Simulation summary

Task: estimate the MACE-MPA-0 (machine-learned potential) result for trigonal Zn₆SeTe₅ (P3m1, #156) (remark: without LO-TO splitting).
Answer: highest-frequency Γ mode without LO–TO splitting 203 cm-1

Task: estimate the GGA-PBEsol result for a two-dimensional structure of ordered W₀.₅Mo₀.₅Se₂ (remark: without LO-TO splitting).
Answer: highest-frequency Γ mode without LO–TO splitting 343 cm-1

Task: estimate the GGA-PBE result for rhombohedral TaLi₂SbO₆ (R3̄, #148) (remark: without LO-TO splitting).
Answer: highest-frequency Γ mode without LO–TO splitting 823 cm-1

Q: What does GGA-PBEsol give for tetragonal TiBaO₃ (P4mm, #99) ((100) biaxial strain, ε = +3%) (remark: without LO-TO splitting)?
A: The highest-frequency Γ mode without LO–TO splitting is 572 cm-1.
Experimentally, unstrained TiBaO3 (P4mm) has a highest zone-centre phonon of 519 cm⁻¹ (polycrystal, Raman).

Task: estimate the PBE+D3(BJ) result for gamma-GaSe (remark: without LO-TO splitting).
Answer: highest-frequency Γ mode without LO–TO splitting 309 cm-1
Measurements on it find a highest zone-centre phonon of 307.4 cm⁻¹ (γ, single crystal, 298 K, A1 mode, Raman scattering).

Task: estimate the GGA-PBEsol result for BaSr2O3 (P-3m1) (-2% uniaxial strain along [0001]) (remark: without LO-TO splitting).
Answer: highest-frequency Γ mode without LO–TO splitting 423 cm-1

Task: estimate the GGA-PBEsol result for pyrochlore Ti₂La₂O₇ (Fd3̄m, #227) (remark: without LO-TO splitting).
Answer: highest-frequency Γ mode without LO–TO splitting 709 cm-1

Q: What does GGA-PBE give for PbSnO2 (R3m) (remark: without LO-TO splitting)?
A: The highest-frequency Γ mode without LO–TO splitting is 414 cm-1.

Q: What does SevenNet-l3i5 (machine-learned potential) give for InAlCdO4 (R3m) (on the lattice of InAlZnO4) (remark: without LO-TO splitting)?
A: The highest-frequency Γ mode without LO–TO splitting is 787 cm-1.

Q: What does MACE-MPA-0 (machine-learned potential) give for trigonal ZrSi₇C₈ (P3m1, #156) (remark: without LO-TO splitting)?
A: The highest-frequency Γ mode without LO–TO splitting is 857 cm-1.

Task: estimate the CHGNet 0.3.0 (machine-learned potential) result for chalcopyrite ZnGeAs₂ (I4̄2d, #122) (-3% [001] uniaxial strain) (remark: without LO-TO splitting).
Answer: highest-frequency Γ mode without LO–TO splitting 172 cm-1
In the lab, unstrained ZnGeAs2 (I-42d) shows a highest zone-centre phonon of 276 cm⁻¹ (room-temperature micro-Raman).

Task: estimate the GGA-PBE result for orthorhombic ordered Hf₀.₅Ti₀.₅N (Pmmn, #59) (-3% biaxial strain parallel to (001), zero out-of-plane strain) (remark: without LO-TO splitting).
Answer: highest-frequency Γ mode without LO–TO splitting 622 cm-1

Task: estimate the rev-vdW-DF2 result for hexagonal B₂NSb (P6̄m2, #187) (remark: without LO-TO splitting).
Answer: highest-frequency Γ mode without LO–TO splitting 1039 cm-1

Q: What does GFN1-xTB (tight binding) give for SiGe (P63mc) (remark: without LO-TO splitting)?
A: The highest-frequency Γ mode without LO–TO splitting is 437 cm-1.
In experiments on Si0.5Ge0.5 (diamond-type random alloy, Fd-3m), the highest zone-centre phonon is 490 cm⁻¹ (film, 300 K, Raman scattering).

Q: What does GGA-PBEsol give for tetragonal ordered PbS₀.₅Se₀.₅ (P4/mmm, #123) (+3% [001] uniaxial strain) (remark: without LO-TO splitting)?
A: The highest-frequency Γ mode without LO–TO splitting is 92 cm-1.

Task: estimate the MACE-MPA-0 (machine-learned potential) result for L12 GaNi₃ (remark: without LO-TO splitting).
Answer: highest-frequency Γ mode without LO–TO splitting 252 cm-1

Q: What does GGA-PBEsol give for tetragonal Tl₂BC₂ (I4/mmm, #139) (remark: without LO-TO splitting)?
A: The highest-frequency Γ mode without LO–TO splitting is 1429 cm-1.

Q: What does SevenNet-l3i5 (machine-learned potential) give for orthorhombic ZnCa₃F₈ (Cmmm, #65) (remark: without LO-TO splitting)?
A: The highest-frequency Γ mode without LO–TO splitting is 443 cm-1.

Task: estimate the r²SCAN result for B1 ZrN ((001) biaxial strain, ε = -1.5%) (remark: without LO-TO splitting).
Answer: highest-frequency Γ mode without LO–TO splitting 529 cm-1

Q: What does GGA-PBEsol give for tetragonal ordered Ge₀.₂₅Si₀.₇₅ (P4̄m2, #115) (remark: without LO-TO splitting)?
A: The highest-frequency Γ mode without LO–TO splitting is 486 cm-1.
In the lab, Ge0.25Si0.75 (diamond-type random alloy, Fd-3m) shows a highest zone-centre phonon of 502 cm⁻¹ (film, 300 K, Raman scattering).

Task: estimate the PET-OMat-S (machine-learned potential) result for orthorhombic NbTa₂TiO₈ (Cmmm, #65) (remark: without LO-TO splitting).
Answer: highest-frequency Γ mode without LO–TO splitting 642 cm-1

Task: estimate the PET-OMat-S (machine-learned potential) result for K2SnWO6 (Fm-3m) (remark: without LO-TO splitting).
Answer: highest-frequency Γ mode without LO–TO splitting 855 cm-1

Q: What does PBE+D3(BJ) give for monoclinic As₂S₃ (C2/m, #12) (remark: without LO-TO splitting)?
A: The highest-frequency Γ mode without LO–TO splitting is 339 cm-1.

Task: estimate the PET-MAD-S 1.6 (machine-learned potential) result for hcp Au (remark: without LO-TO splitting).
Answer: highest-frequency Γ mode without LO–TO splitting 129 cm-1

Task: estimate the PET-MAD-S 1.6 (machine-learned potential) result for CsY2CuS4 (Cmcm) (remark: without LO-TO splitting).
Answer: highest-frequency Γ mode without LO–TO splitting 327 cm-1

Task: estimate the GGA-PBE result for In2GaAs2Sb (P-3m1) (-2.4% biaxial strain in the (0001) plane, other dimensions held) (remark: without LO-TO splitting).
Answer: highest-frequency Γ mode without LO–TO splitting 141 cm-1

Task: estimate the MACE-MPA-0+D3(BJ) (machine-learned potential) result for monoclinic Sn₅CdO₆ (Cm, #8) (remark: without LO-TO splitting).
Answer: highest-frequency Γ mode without LO–TO splitting 455 cm-1

Task: estimate the GGA-PBEsol result for tetragonal Zr₂Y₂O₅Se₂ (I4/mmm, #139) (under 4 GPa pressure) (remark: without LO-TO splitting).
Answer: highest-frequency Γ mode without LO–TO splitting 853 cm-1

Task: estimate the PET-OMAD-S (machine-learned potential) result for In2AsSb (P-4m2) (remark: without LO-TO splitting).
Answer: highest-frequency Γ mode without LO–TO splitting 198 cm-1

Q: What does MACE-MPA-0+D3(BJ) (machine-learned potential) give for wurtzite GaSb (P6₃mc, #186) (-0.5% [0001] uniaxial strain) (remark: without LO-TO splitting)?
A: The highest-frequency Γ mode without LO–TO splitting is 215 cm-1.
Experimentally, GaSb (F-43m) has a highest zone-centre phonon of 226 cm⁻¹ (by Raman scattering, on a bulk sample).

Task: estimate the GGA-PBEsol result for orthorhombic ordered In₀.₅Ga₀.₅As₀.₅Sb₀.₅ (Pmm2, #25) (cell parameters taken from InAlAsSb) (remark: without LO-TO splitting).
Answer: highest-frequency Γ mode without LO–TO splitting 222 cm-1

Task: estimate the GFN1-xTB (tight binding) result for orthorhombic AlGa₂As₃ (Imm2, #44) ((001) biaxial strain, ε = +2%) (remark: without LO-TO splitting).
Answer: highest-frequency Γ mode without LO–TO splitting 310 cm-1